Calculated properties

At the PET-OMat-S (machine-learned potential) level, TaMoCo4Ni2 [#38] (+0.8% biaxial strain parallel to (010)) shows an energy relative to the unstrained cell of 1.968 meV/atom and a mean in-plane stress, positive in tension of 3.296 GPa.
According to DFT-r2SCAN, CdMgSSe [#156] (uniaxial ε_[1-100] = +1.5%, ε⊥ = 0) has a theoretical band gap of 1.64 eV.
According to DFT (LDA), PbBrI [P3m1] (+1.6% biaxial strain in the (0001) plane) has a lowest optical phonon at the zone centre (negative if imaginary) of 65.06 cm⁻¹.
According to PBE+D4, a sheet of In3Al2GaSe4Te2 (+3% uniaxial strain along a shortest lattice vector) has an ionization energy of 5.71 eV.
According to PET-OMat-S (machine-learned potential), Rb4HCl3 [#74] has a bulk modulus of 13 GPa.
At the DFT-PBE level, Pb3ZrPtS7 [#107] shows a volume of 25.0 Å³/atom.
According to DFT (LDA), CdSnS2 [#160] (uniaxial strain ∥ [1-100]: +0.75%) has a hole mass (harmonic mean over directions) of 0.220 m_e, an energy relative to the unstrained cell of 0.155 meV/atom and a uniaxial stress, positive in tension of 0.267 GPa.
At the DFT-PBE level, KLiTa2O6 [#146] (uniaxial strain ∥ [0001]: +1%) (remark: doubtful) shows a hole mass (harmonic mean over directions) of 1.847 m_e.
At the MACE-MPA-0 (machine-learned potential) level, SrFe2SnO6 [#123] shows a lowest optical phonon at the zone centre (negative if imaginary) of -171.4 cm⁻¹.
According to DFT-PBE, IrTe2 [#12] (+2% biaxial strain parallel to (001)) has a density of states within about 0.2 eV of the Fermi level of 0.214 states/eV per atom.
According to DFT-PBEsol, HfTi2N3 [I4/mmm] (+2.4% biaxial strain in the (100) plane) has a lattice constant c of 13.29 Å, a density of 8.369 g/cm³, a mean distance to the nearest neighbour of 2.118 Å, a shortest distance from Ti to its first shell of neighbours of 2.090 Å, a longest distance from Ti to its first shell of neighbours of 2.335 Å and a strain normal to the (100) plane of -1.442 %.
At the MACE-MPA-0 (machine-learned potential) level, Co2PtCu4 [#160] shows a shear modulus (Hill average) of 62.84 GPa, a Young's modulus (Hill average) of 165.9 GPa, an elastic constant C11 of 278.8 GPa, an elastic constant C12 of 119.0 GPa, an elastic constant C13 of 84.50 GPa and an elastic constant C33 of 258.2 GPa.
According to DFT-PBE, Ba6SnSiO10 [#121] (remark: doubtful) has a hole mass (harmonic mean over directions) of 1.148 m_e.
At the SevenNet-l3i5 (machine-learned potential) level, HfMoN2 [P-3m1] shows a volume of 11.2 Å³/atom.
At the DFT-PBE level, SiGe [R-3m] (+2% biaxial strain in the (0001) plane, other dimensions held) shows a mean distance to the nearest neighbour of 2.446 Å, a shortest distance from Si to its first shell of neighbours of 2.446 Å and a longest distance from Si to its first shell of neighbours of 2.449 Å.
According to PW91, ordered TiSi0.75Ge0.25 [#10] has a density of states within about 0.2 eV of the Fermi level of 0.531 states/eV per atom.
When TiAg (P4/mmm) is measured, the volume is 17.17 Å³/atom (diffraction). According to EAM (force field), B11 TiAg has a volume of 17.7 Å³/atom.
According to LAK, In6N2As3Sb [#156] (uniaxial strain ∥ [11-20]: -3%) has a volume of 25.9 Å³/atom.
According to r²SCAN+D3(BJ), InGaNSb [#160] (remark: doubtful) has a mean Fermi velocity of 4.545 10⁵ m/s.
At the SevenNet-l3i5 (machine-learned potential) level, Sn3N4 [#159] (remark: without LO-TO splitting) shows a top optical phonon of 699 cm-1.
According to DFT-PBEsol, ZrN [Fm-3m] (on the lattice of InN) has a density of states within about 0.2 eV of the Fermi level of 0.350 states/eV per atom and a mean Fermi velocity of 9.850 10⁵ m/s.
At the DFT-PBEsol level, Mn2RuNbO6 [#146] (remark: not the ground state) shows a net moment of 0.90 μB/atom.
At the DFT-PBE level, Si2GeN4 [#11] shows a mean electron mass of 0.42 m_e.
According to DFT-PBEsol, NbZrO4 [Pc] has a lattice constant a of 4.979 Å, a lattice constant b of 5.168 Å, a lattice constant c of 5.031 Å, a density of 6.366 g/cm³, a mean distance to the nearest neighbour of 2.056 Å and a β of the conventional cell of 90.58 °.
At the DFT-PBEsol level, KAlZr2O6 [#38] shows an energy of formation of -2.86 eV/atom.
According to DFT-PBE, Sc2MnNi20C6 [Fm-3m] has a volume of 9.9 Å³/atom.
According to DFT-PBE, delafossite CuInO2 (uniaxial strain ∥ [0001]: -2%) has a theoretical smallest direct gap of 0.677 eV.
According to PBEsol+D3(BJ), GaAlO3 [#148] (remark: doubtful: it includes the strain energy of another functional's geometry) has an energy of formation of -2.54 eV/atom.
In experiments on Al (Fm-3m) at ambient pressure, the volume is 16.41 Å³/atom (diffraction). At the DFT-r2SCAN level, Al [Fm-3m] (at 8 GPa) shows a volume of 14.8 Å³/atom.
In experiments on NaCl (Fm-3m), the volume is 22.43 Å³/atom (298 K, diffraction). According to DFT-r2SCAN, rock-salt NaCl [Fm-3m] has a volume of 21.8 Å³/atom.
At the DFT-PBEsol level, Y2GaAl2N5 [R3m] shows a density of 4.589 g/cm³, a mean distance to the nearest neighbour of 1.973 Å, a lattice constant a of 3.329 Å, a lattice constant c of 42.02 Å and a mean distance from the Y site to its 4 nearest neighbours of 2.187 Å.
According to DFT (LDA), tetragonal BaTiO3 [P4mm] has an energy relative to the Pm-3m structure of -0.75 meV/atom.